Simulation summary

tetragonal SrMnSn (space group P4/nmm) by GGA-PBEsol → magnetic moment 0.00 μB/atom
SrB2F8 (space group P-3m1) by r2SCAN+rVV10 → electron effective mass 0.70 m_e
monoclinic PbRuO<sub>3</sub> (space group P2<sub>1</sub>/m) by MACE-MPA-0 (machine-learned potential) (remark: doubtful: it relaxed to a cell whose proportions differ from the given one's by over 8%) → formation energy -1.07 eV/atom
cubic AuRh<sub>7</sub> (space group Fm-3m) by r²SCAN (remark: doubtful) → bulk modulus 261 GPa
RuAl2 (space group I4/mmm), +2% uniaxial strain along [110] by SCAN → calculated band gap 0.00 eV [experiment: unstrained RuAl2 (Fddd): band gap = 0.3 eV (polycrystal, 95% dense, Arrhenius fit of resistivity above 500 K)]
triclinic Sn<sub>6</sub>H<sub>16</sub>O<sub>4</sub>P<sub>2</sub> (space group P-1) by HSE06+D3(BJ) → calculated band gap 3.01 eV
monoclinic AuSi<sub>4</sub>P<sub>2</sub> (space group C2/m) by GGA-PBEsol → volume 17.4 Å³/atom
monoclinic MgBeZn<sub>4</sub>S<sub>6</sub> (space group Cm) by G0W0+BSE → refractive index at 589 nm with excitons 2.410
antiperovskite Li<sub>3</sub>SeH, +1% biaxial strain in the (111) plane by PET-OMat-S+D3(BJ) (machine-learned potential) → energy relative to the unstrained cell 0.799 meV/atom, mean in-plane stress, positive in tension 1.117 GPa
rhombohedral Ga<sub>4</sub>BNP<sub>4</sub> (space group R3m) by MACE-MPA-0 (machine-learned potential) → shear modulus (Hill average) 38.82 GPa, Young's modulus (Hill average) 101.0 GPa, elastic constant C11 144.1 GPa, elastic constant C12 63.93 GPa, elastic constant C13 50.50 GPa, elastic constant C33 144.3 GPa
trigonal B<sub>2</sub>Al<sub>4</sub>As<sub>5</sub>P (space group P3m1) by GW (G0W0@HSE06) → calculated smallest direct gap 1.398 eV
cubic RuPtRhAl (space group F-43m) by r²SCAN → volume 14.2 Å³/atom